Simulation summary

## Ge6Si5C (space group P3m1), at 20 GPa
DFT-PBEsol results
lattice constant a: 3.571 angstrom
c-axis length: 18.19 angstrom
theoretical density: 4.861 g/cm³
mean nearest-neighbor separation: 2.182 angstrom
d_min(Si–first shell): 2.096 angstrom
largest Si–ligand distance in the first coordination shell: 2.277 angstrom

## CrMoN2 (space group Pmm2), -0.5% biaxial strain in the (001) plane
DFT-PBEsol results
lattice constant a: 2.692 angstrom
lattice constant b: 2.751 angstrom
c-axis length: 4.774 angstrom
theoretical density: 8.265 g/cm³
mean nearest-neighbor separation: 2.070 angstrom
d_min(N–first shell): 2.055 angstrom

## Pt₃TiSi₃Ge (space group Pm, No. 6), +2% uniaxial strain along [010]
DFT-PBEsol results
lattice constant a: 5.551 angstrom
lattice constant b: 3.640 angstrom
c-axis length: 6.125 angstrom
theoretical density: 10.60 g/cm³
mean nearest-neighbor separation: 2.448 angstrom
d_min(Ti–first shell): 2.518 angstrom

## hexagonal close-packed Ru, at 12 GPa
DFT-PBEsol results
lattice constant a: 2.662 angstrom
c-axis length: 4.202 angstrom
theoretical density: 13.01 g/cm³
mean nearest-neighbor separation: 2.603 angstrom
d_min(Ru–first shell): 2.603 angstrom
largest Ru–ligand distance in the first coordination shell: 2.662 angstrom
lab value: Ru (P63/mmc) at ambient pressure: a = 2.706, c = 4.28 Å (powder, 293 K, X-ray diffraction); Ru (hcp, P63/mmc) at ambient pressure: density 12.36 g/cm³ (293 K, X-ray diffraction)

## Sn₃Y (space group Fm-3m, No. 225), at 2 GPa
DFT-PBEsol results
lattice constant a: 7.447 angstrom
theoretical density: 7.158 g/cm³
mean nearest-neighbor separation: 3.225 angstrom
d_min(Sn–first shell): 3.225 angstrom
largest Sn–ligand distance in the first coordination shell: 3.225 angstrom
dilatation ΔV/V: -3.096 %

## MoReS4 (space group R3m)
PBE+D3(BJ) results
lattice constant a: 3.150 angstrom
c-axis length: 35.73 angstrom
theoretical density: 6.659 g/cm³
mean nearest-neighbor separation: 2.398 angstrom
d_min(S–first shell): 2.390 angstrom
largest S–ligand distance in the first coordination shell: 2.403 angstrom

## LiSbSe₂ (space group Cm, No. 8), -1.5% biaxial strain in the (001) plane
DFT (LDA) results
lattice constant a: 5.532 angstrom
lattice constant b: 5.530 angstrom
c-axis length: 5.703 angstrom
theoretical density: 5.456 g/cm³
mean nearest-neighbor separation: 2.612 angstrom
d_min(Sb–first shell): 2.534 angstrom

## rock-salt TiN (space group Fm-3m)
DFT-PBEsol results
lattice constant a: 4.210 angstrom
theoretical density: 5.506 g/cm³
mean nearest-neighbor separation: 2.105 angstrom
lab value: a = 4.24 Å (fcc, bulk), density 5.4 g/cm³ (cubic, 293 K)

## MnFeNi6 (space group P4/mmm)
DFT (LDA) results
lattice constant a: 4.891 angstrom
c-axis length: 3.455 angstrom
theoretical density: 9.300 g/cm³
mean nearest-neighbor separation: 2.435 angstrom
d_min(Ni–first shell): 2.428 angstrom
largest Ni–ligand distance in the first coordination shell: 2.464 angstrom

## Ag2Ga (space group P-62m), -0.5% biaxial strain in the (0001) plane
DFT-PBE results
lattice constant a: 7.766 angstrom
c-axis length: 2.959 angstrom
theoretical density: 9.200 g/cm³
mean nearest-neighbor separation: 2.751 angstrom
d_min(Ga–first shell): 2.707 angstrom
largest Ga–ligand distance in the first coordination shell: 2.959 angstrom

## Al₂FeF₉ (space group P-3m1, No. 164)
PBE+U results
lattice constant a: 5.264 angstrom
c-axis length: 6.473 angstrom

## CdZn3Te4 (space group Cm), -2.25% biaxial strain in the (001) plane
DFT-PBEsol results
lattice constant a: 14.15 angstrom
lattice constant b: 4.260 angstrom
c-axis length: 7.715 angstrom
theoretical density: 5.913 g/cm³
mean nearest-neighbor separation: 2.624 angstrom
d_min(Cd–first shell): 2.761 angstrom

## V₂CoS₂Se₂ (space group Cm, No. 8), +0.5% biaxial strain in the (001) plane
DFT (LDA) results
lattice constant a: 12.09 angstrom
lattice constant b: 3.242 angstrom
c-axis length: 5.818 angstrom
theoretical density: 6.225 g/cm³
mean nearest-neighbor separation: 2.296 angstrom
d_min(V–first shell): 2.259 angstrom

## WSn₂SiO₈ (space group R3m, No. 160)
DFT-r2SCAN results
lattice constant a: 5.828 angstrom
c-axis length: 32.46 angstrom
theoretical density: 3.013 g/cm³
mean nearest-neighbor separation: 1.756 angstrom
d_min(Si–first shell): 1.593 angstrom
largest Si–ligand distance in the first coordination shell: 1.635 angstrom

## PbSn₂Si (space group Pmm2, No. 25), -1.5% biaxial strain in the (001) plane
DFT-PBE results
lattice constant a: 4.453 angstrom
lattice constant b: 4.519 angstrom
c-axis length: 6.634 angstrom
theoretical density: 5.881 g/cm³
mean nearest-neighbor separation: 2.733 angstrom
d_min(Si–first shell): 2.674 angstrom

## ordered Cs₀.₇₅Rb₀.₂₅Cl (space group Cmmm, No. 65), Cmmm order with 33% unlike pairs
DFT-PBE results
lattice constant a: 8.319 angstrom
lattice constant b: 16.63 angstrom
c-axis length: 4.156 angstrom
theoretical density: 3.616 g/cm³
mean nearest-neighbor separation: 3.565 angstrom

## Ni₃Co₃FeMn (space group R-3m, No. 166), -0.8% biaxial strain in the (0001) plane
DFT-PBEsol results
lattice constant a: 4.882 angstrom
c-axis length: 12.17 angstrom
theoretical density: 9.197 g/cm³
mean nearest-neighbor separation: 2.441 angstrom
d_min(Fe–first shell): 2.441 angstrom
largest Fe–ligand distance in the first coordination shell: 2.469 angstrom

## AlGa₂As₃ (space group Imm2, No. 44), -1.6% biaxial strain in the (001) plane
DFT-PBEsol results
lattice constant a: 3.963 angstrom
lattice constant b: 11.88 angstrom
c-axis length: 5.767 angstrom
theoretical density: 4.785 g/cm³
mean nearest-neighbor separation: 2.448 angstrom
d_min(Al–first shell): 2.445 angstrom

## Sn₂CoAu (space group P3m1, No. 156), +0.5% biaxial strain in the (0001) plane
DFT-r2SCAN results
lattice constant a: 4.129 angstrom
c-axis length: 15.86 angstrom
theoretical density: 10.49 g/cm³
mean nearest-neighbor separation: 2.596 angstrom
d_min(Co–first shell): 2.383 angstrom
largest Co–ligand distance in the first coordination shell: 2.672 angstrom

## NiCoSi₂ (space group Pmc2₁, No. 26), +3% biaxial strain in the (010) plane
DFT-PBE results
lattice constant a: 3.221 angstrom
lattice constant b: 5.681 angstrom
c-axis length: 5.404 angstrom
theoretical density: 5.837 g/cm³
mean nearest-neighbor separation: 2.299 angstrom
d_min(Si–first shell): 2.288 angstrom

## GaSc₂Y₃N₆ (space group P3m1, No. 156), +0.8% biaxial strain in the (11-20) plane
DFT-PBEsol results
lattice constant a: 3.309 angstrom
c-axis length: 16.00 angstrom
theoretical density: 5.624 g/cm³
mean nearest-neighbor separation: 2.302 angstrom
d_min(N–first shell): 2.213 angstrom
largest N–ligand distance in the first coordination shell: 2.404 angstrom

## rhombohedral perovskite TiHgO₃ (space group R-3c, No. 167)
DFT-PBEsol results
lattice constant a: 5.375 angstrom
c-axis length: 13.63 angstrom
theoretical density: 8.661 g/cm³
mean nearest-neighbor separation: 2.027 angstrom
d_min(O–first shell): 1.975 angstrom
largest O–ligand distance in the first coordination shell: 1.975 angstrom
lab value: a = 5.378, c = 13.604 Å (X-ray diffraction)

## GaCo₂Ho₆ (space group Immm, No. 71)
DFT-PBE results
lattice constant a: 9.191 angstrom
lattice constant b: 9.485 angstrom
c-axis length: 9.795 angstrom
lab value: a = 9.294, b = 9.37, c = 9.804 Å (on the paper's own axes)

## NbCuNa₂O₄ (space group P-6m2, No. 187)
DFT-PBEsol results
lattice constant a: 3.450 angstrom
c-axis length: 10.28 angstrom
theoretical density: 4.175 g/cm³
mean nearest-neighbor separation: 2.014 angstrom